{"formula": "GaAlN2", "sg": "Pmc21", "case": "(010) surface, 5.4 Å film", "xc": "DFT-PBEsol", "surface energy γ [J m-2]": 1.70}
{"formula": "zircon-type CaCrO4 (110) surface", "case": "10.4 Å film", "xc": "MS2", "remark": "doubtful", "VBM depth below vacuum [eV]": 7.62}
{"formula": "NiCuAl", "sg": "Imm2", "case": "(100) surface, 6.8 Å film", "xc": "DFT-PBE", "average nearest-neighbor distance ⟨dNN⟩ [Å]": 2.472, "slab thickness between the outermost nuclei [Å]": 5.530, "minimum distance between any two atoms [Å]": 2.426}
{"formula": "scandium gallium aluminum nitride Sc2GaAlN4", "sg": "P4/mmm", "xc": "MACE-MPA-0 (machine-learned potential)", "remark": "without LO-TO splitting", "highest-frequency Γ mode without LO–TO splitting [cm^-1]": 670}
{"formula": "CaCN2", "sg": "R-3m", "case": "Ga_C, 1 in 8", "xc": "DFT-PBE", "remark": "doubtful", "total spin magnetic moment of the cell [μ_B]": 0.437, "largest atomic spin magnetic moment [μ_B]": 0.095}
{"formula": "indium arsenide InAs", "case": "V_As⁰, 32-atom cell, As-rich", "xc": "DFT-PBEsol", "ΔEf [eV]": 2.59}
{"formula": "MnP-type PtGe (001) surface", "case": "12.1 Å film", "xc": "DFT-r2SCAN", "surface energy γ [J m-2]": 1.24}
{"formula": "CSi3", "sg": "P3m1", "case": "(11-20) surface, 10.1 Å film", "xc": "DFT-PBEsol", "surface energy γ [J m-2]": 0.63}
{"formula": "MnSbSe2I", "sg": "C2/m", "experimental value": "volume = 27.15 Å³/atom (153 K, diffraction)", "xc": "DFT (LDA)", "atomic volume [A^3/atom]": 25.3}
{"formula": "magnesium antimonide MgSb2", "sg": "P2_1/m", "xc": "DFT-PBEsol", "ΔHf [eV per atom]": -0.10}
{"formula": "ZrPtS2Se2", "sg": "Pm", "case": "free-standing 2D crystal, 2 layers", "xc": "HSE06@PBE", "calculated band-gap energy [eV]": 0.95}
{"formula": "GeSiN2O", "sg": "P2_1", "xc": "DFT-PBEsol", "calculated minimum direct band gap [eV]": 3.798}
{"formula": "Zn3SeTe2 (11-20) surface", "sg": "P3m1", "case": "4.2 Å film", "xc": "DFT-PBEsol", "calculated minimum direct band gap [eV]": 2.402}
{"formula": "HfSiO4", "sg": "I41/amd", "case": "neutral Si vacancy, 36-atom cell", "xc": "PW91", "total spin magnetic moment of the cell [μ_B]": 4, "largest atomic spin magnetic moment [μ_B]": 0.803}
{"formula": "TaTi3Ge2Si6", "sg": "C2", "xc": "DFT-PBEsol", "remark": "doubtful: it includes the strain energy of another functional's geometry", "ΔE_mix vs. C2 Ti2GeSi3 and C2 Ta2GeSi3 [meV atom⁻¹]": -16.25}
{"formula": "SnSiS2Se2", "sg": "Pm", "case": "Se_i⁰, 24-atom cell, from the pure elements", "xc": "LAK", "remark": "doubtful: it includes the strain energy of another functional's geometry", "ΔEf [eV]": 1.89}